{"compound": "Bi2Se", "space_group": "P-3m1", "method": "r²SCAN+rVV10", "average volume per atom [Å³ per atom]": 31.1}
{"compound": "Zr15MoO32", "space_group": "P1, triclinic", "method": "r2SCAN", "average volume per atom [Å³ per atom]": 11.7}
{"compound": "CaPtIn", "space_group": "Pnma, orthorhombic", "method": "r²SCAN+rVV10", "average volume per atom [Å³ per atom]": 22.1, "experiment": "volume 22.16 Å³/atom (diffraction)"}
{"compound": "Al4SiC4", "space_group": "P63cm, hexagonal", "method": "r2SCAN", "average volume per atom [Å³ per atom]": 11.2, "experiment": "Al4SiC4 (P63mc): volume 11.20 Å³/atom (298 K, diffraction)"}
{"compound": "Zr4ZnGa3", "space_group": "Pmm2, orthorhombic", "method": "r2SCAN", "average volume per atom [Å³ per atom]": 19.2}
{"compound": "L12-ordered CoNi3", "method": "r2SCAN", "average volume per atom [Å³ per atom]": 10.7}
{"compound": "Tl2Ag2TiS4", "space_group": "I-42m, tetragonal", "method": "r²SCAN+rVV10", "average volume per atom [Å³ per atom]": 28.4}
{"compound": "HoCoSi", "space_group": "Pnma", "method": "revTPSS", "average volume per atom [Å³ per atom]": 15.7}
{"compound": "Ti2Au", "space_group": "I4/mmm, tetragonal", "method": "r2SCAN", "average volume per atom [Å³ per atom]": 17.0}
{"compound": "CaSn2P2", "space_group": "R-3m, rhombohedral", "method": "vdW-DF3-opt2", "average volume per atom [Å³ per atom]": 24.5}
{"compound": "FeZn2", "space_group": "Cmcm, orthorhombic", "method": "r2SCAN", "average volume per atom [Å³ per atom]": 13.1}
{"compound": "tetrarooseveltite (BiAsO4)", "system": "spin-restricted", "method": "r2SCAN", "average volume per atom [Å³ per atom]": 12.7, "experiment": "BiAsO4 (I41/a): volume 12.58 Å³/atom (diffraction)"}